{"formula": "titanium aluminium carbide 312 MAX phase", "xc": "vdW-DF-cx", "remark": "without LO-TO splitting", "highest-frequency Γ mode without LO–TO splitting [cm⁻¹]": 670, "measured": "highest zone-centre phonon = 663 cm⁻¹ (by Raman scattering)"}
{"formula": "kagome iron monogermanide", "xc": "LDA", "spin moment of iron [μ_B]": 1.25, "measured": "ordered moment = 1.5 μB (B35-type hexagonal kagome (CoSn type), single crystal, for Fe, neutron scattering)"}
{"formula": "galenobismutite (Bi2PbS4)", "xc": "PBEsol", "formation enthalpy [eV per atom]": -0.4}
{"formula": "half-Heusler titanium cobalt antimonide", "xc": "revPBE", "V/N [Å3/atom]": 17}
{"formula": "B2 RuAl", "sg": "Pm-3m", "xc": "LAK", "V/N [Å3/atom]": 14, "measured": "volume = 13.39 Å³/atom (diffraction)"}
{"formula": "full-Heusler SnHfNi2", "xc": "PBEsol", "formation enthalpy [eV per atom]": -0.5}
{"formula": "sodium zinc tin sulfide (Na2ZnSn2S6)", "sg": "Fdd2, #43", "xc": "LAK", "V/N [Å3/atom]": 26, "measured": "volume = 25.28 Å³/atom (293 K, diffraction)"}
{"formula": "Na2Zn3Se4O12", "sg": "C2/c, #15", "xc": "revPBE", "formation enthalpy [eV per atom]": -1.1}
{"formula": "manganese boride (Mn3B4)", "sg": "Immm, #71", "xc": "optB86b-vdW", "formation enthalpy [eV per atom]": -0.4, "measured": "formation enthalpy = -236.4 kJ/mol (orthorhombic, 298 K)"}
{"formula": "carbon", "sg": "Fd-3m, #227", "xc": "RPBE", "optical dielectric constant": 5.90, "measured": "electronic permittivity = 5.5 (diamond, table mostly at 300 K)"}
{"formula": "kesterite CZGS", "sg": "I-4, #82", "xc": "BLYP", "V/N [Å3/atom]": 20}
{"formula": "cobalt diphosphide", "sg": "P21/c, #14", "xc": "PBEsol", "lattice parameter a [angstrom]": 5.476, "unit-cell parameter b [angstrom]": 5.486, "cell parameter along the c axis [angstrom]": 5.557, "measured": "a = 5.55, b = 5.54, c = 5.61 Å (powder, on the paper's own axes)"}
{"formula": "pentasilver orthoperiodate", "sg": "R-3c, #167", "xc": "HSEsol", "V/N [Å3/atom]": 13, "measured": "volume = 13.63 Å³/atom (diffraction)"}
{"formula": "beryllium aluminum oxide", "sg": "Pnma, #62", "case": "geometry optimized with r2SCAN", "xc": "TASK", "computed band gap Eg [eV]": 8.9, "measured": "band gap = 9.0 eV (approximate value)"}
{"formula": "Bi2Ga4O9", "sg": "Pbam", "xc": "revPBE+D3", "computed minimum direct energy gap [eV]": 2.97, "measured": "band gap = 2.75 eV (powder)"}
{"formula": "C15 Co2Sc", "xc": "LDA", "net magnetization [μB per atom]": 0.0}
{"formula": "C15 Laves phase V2Ta", "xc": "B3LYP", "net magnetization [μB per atom]": 0.1}
{"formula": "cubic rubidium hexabromostannate(IV)", "xc": "r2SCANh", "computed band gap Eg [eV]": 2.4}
{"formula": "orthorhombic I", "sg": "Cmce", "case": "on the r2SCAN+D4 structure", "xc": "r2SCAN", "remark": "of the electrons alone, at long wavelengths", "refractive index n": 3.15, "refractive index anisotropy (Δn)": 2.47, "measured": "refractive index = 3.34 (at 1800 nm)"}
{"formula": "NiCr2O4", "sg": "Fd-3m", "xc": "revPBE+D3", "remark": "D3 may have made this false", "lattice parameter a [angstrom]": 8.309, "measured": "a = 8.309 Å (302 K, diffraction)"}
{"formula": "B20 manganese silicide", "xc": "RPBE", "spin moment of manganese [μ_B]": 1.02, "measured": "ordered moment = 0.4 μB (cubic B20, for Mn, helimagnetic ordered state)"}
{"formula": "iridium(IV) selenide", "sg": "Pnma, #62", "xc": "r2SCAN", "V/N [Å3/atom]": 20, "measured": "volume = 19.35 Å³/atom (diffraction)"}
{"formula": "lanthanum tetraboride", "sg": "P4/mbm, #127", "xc": "PBEsol", "lattice parameter a [angstrom]": 7.264, "cell parameter along the c axis [angstrom]": 4.151, "measured": "a = 7.324, c = 4.181 Å (diffraction)"}
{"formula": "cubic strontium titanium oxide", "xc": "LDA", "optical dielectric constant": 6.30, "measured": "electronic permittivity = 6.1 (from refractive index squared)"}
{"formula": "RbInS2", "sg": "C2/c", "case": "on the r2SCAN+rVV10 structure", "xc": "HSE06 with spin-orbit coupling", "computed band gap Eg [eV]": 3.2}
{"formula": "chalcopyrite copper aluminium diselenide", "sg": "I-42d, #122", "xc": "rev-vdW-DF2", "lattice parameter a [angstrom]": 5.621, "cell parameter along the c axis [angstrom]": 11.099, "measured": "a = 5.61, c = 10.92 Å (chalcopyrite, 298 K)"}
{"formula": "antimony telluride iodide", "sg": "C2/m, #12", "xc": "r2SCAN0", "V/N [Å3/atom]": 37, "measured": "volume = 34.63 Å³/atom (diffraction)"}
{"formula": "B1 potassium fluoride", "case": "geometry optimized with r2SCAN", "xc": "HSE06", "computed minimum direct energy gap [eV]": 8.26, "measured": "band gap = 11.0 eV (NaCl structure, approximate value)"}
{"formula": "Li2WO3(TeO3)", "sg": "P21/c", "xc": "r2SCAN", "V/N [Å3/atom]": 12, "measured": "volume = 12.21 Å³/atom (293 K, diffraction)"}
{"formula": "geikielite (magnesium metatitanate)", "sg": "R-3, #148", "xc": "PBEsol", "elastic constant C33 [GPa]": 267, "elastic constant C44 [GPa]": 80.1, "elastic constant C66 [GPa]": 92.8}
{"formula": "CdCl2-type nickel dichloride", "xc": "r2SCAN+D3", "remark": "in its own antiferromagnetic order", "net magnetization [μB per atom]": 0.0}
{"formula": "haydeeite (Cu3MgO6H6Cl2)", "xc": "vdW-DF2", "spin moment of copper [μ_B]": 0.60}